Calculations on the (11-20) surface of IrCo2Pt (space group R-3m) (7.9 Å film) with HSE06 yield a theoretical band gap of 0.00 eV. With PBEsol, we obtain for $\mathrm{W_{Mn}}$ (next to 4 Co and 4 Mn) in Mn$_2$CoAl (space group F$\bar{4}$3m, cubic) (1 out of 16) (remark: doubtful) a net spin magnetic moment per cell of 15 μB and a highest spin moment of any atom of 2.491 μB. Calculations on $\mathrm{V_{Si}}^{0}$ in Sr$_2$SiS$_4$ (space group Ama2, orthorhombic) (simulation box of 28 atoms) with MS-PBEl yield a theoretical maximum bandgap in the neighbourhood of the Fermi energy of 2.195 eV and a theoretical E$_{LUMO}$ − E$_{HOMO}$ of 2.195 eV. Experiment gives undoped Sr2SiS4 (monoclinic P21/m) a band gap of 4.35 eV (powder, diffuse reflectance). With PBEsol, we obtain for TiV$_2$Ru (space group F$\bar{4}$3m, cubic) a theoretical band gap of 0.00 eV. Calculations on KLiTlSb (space group R3m) with PBEsol (remark: without LO-TO splitting) yield an ω$_{max}$(Γ) of 362 1/cm. Calculations on titanium orthosilicate (space group I4$_1$md, tetragonal) with AM05 yield a hole eff. mass (directional harmonic avg.) of 1.547 m_0. With DD-RSH-CAM, we obtain for MgSc$_6$HfO$_{12}$ (space group C2, monoclinic) a theoretical maximum bandgap in the neighbourhood of the Fermi energy of 6.905 eV and a theoretical E$_{LUMO}$ − E$_{HOMO}$ of 6.905 eV. Calculations on Co$_2$Ni$_2$Cu(10$\bar{1}$0) (space group P$\bar{3}$m1, trigonal) (film 8.5 angstroms in thickness) with PBEsol yield an average distance from each atom to its closest neighbor of 2.376 angstrom, a z$_{max}$ − z$_{min}$ of the slab's atomic positions of 7.544 angstrom and a shortest interatomic distance of 2.295 angstrom.